{"formula": "Zn2HgBeTe4", "sg": "I-4", "case": "Cu_i^{0}, calculated in a cell of 32 atoms", "xc": "r2SCAN meta-GGA", "largest shift of a host atom [Å]": 0.557}
{"formula": "Sn2CaSe3", "sg": "C2/m", "case": "(010) face, film thickness 6.3 Å", "xc": "HISS", "remark": "doubtful: it includes the strain energy of another functional's geometry", "surface energy [J/m²]": 0.6}
{"formula": "TaTiAlO6", "sg": "P4_2nm", "case": "(100) face, film thickness 9.2 Å", "xc": "DFT (PBEsol)", "electron affinity [eV]": 5.4}
{"formula": "CuRhTi", "sg": "I4mm", "case": "(110) face, film thickness 11.1 Å", "xc": "HSE03", "density of states within about 0.2 eV of the Fermi level [states/eV per atom]": 0.494}
{"formula": "Al4Pd3Ir", "sg": "R3", "case": "Ga_Al (next to 6 Al, 2 Ir and 5 Pd), 1-in-16 replacement", "xc": "r2SCAN meta-GGA", "lattice constant a [Å]": 6.915, "lattice constant c [Å]": 8.296, "mean distance from the doped site to its 13 nearest neighbours [Å]": 2.798, "change in volume per atom [%]": 0.117}
{"formula": "2H-WS2", "sg": "P6_3/mmc", "xc": "GFN1-xTB (tight binding)", "remark": "doubtful", "hole mass (harmonic mean over directions) [m_e]": 0.944, "lab value": "WS2 (single-layer 2H, P63/mmc): hole mass 0.45 m_e (monolayer, doped, 85 K, ARPES)"}
{"formula": "HfLaNO2", "sg": "I2_12_12_1", "case": "P_N, 1-in-6 replacement", "xc": "r2SCAN meta-GGA", "lattice constant a [Å]": 5.936, "lattice constant b [Å]": 6.006, "lattice constant c [Å]": 8.119, "mean distance from the doped site to its 2 nearest neighbours [Å]": 2.469, "change in volume per atom [%]": 3.917}
{"formula": "Sc3Ru2NiSn3", "case": "(10-10) film, about 13 Å thick (on the ordered crystal's own axes)", "xc": "HSE06 hybrid DFT", "computed band gap [eV]": 0.0}
{"formula": "CuLaO3", "sg": "Ama2", "xc": "r²SCAN+rVV10", "remark": "doubtful", "mean electron effective mass [electron masses]": 2.59}
{"formula": "Al4NiRh2Ru", "sg": "Amm2", "case": "Co_Ni, 1-in-4 replacement", "xc": "SOGGA", "density of states within about 0.4 eV of the Fermi level [states/eV per atom]": 0.282}
{"formula": "cubic Laves phase Cr2Ti", "xc": "HLE17", "density of states within about 0.4 eV of the Fermi level [states/eV per atom]": 0.959}
{"formula": "Pt3CoFe2", "sg": "P4/mmm", "case": "Ni_Fe (site 2 of 2), 12.5% Ni-doped", "xc": "r2SCAN meta-GGA", "lattice constant a [Å]": 2.708, "lattice constant c [Å]": 22.34, "mean distance from the doped site to its 12 nearest neighbours [Å]": 2.669, "change in volume per atom [%]": -0.374}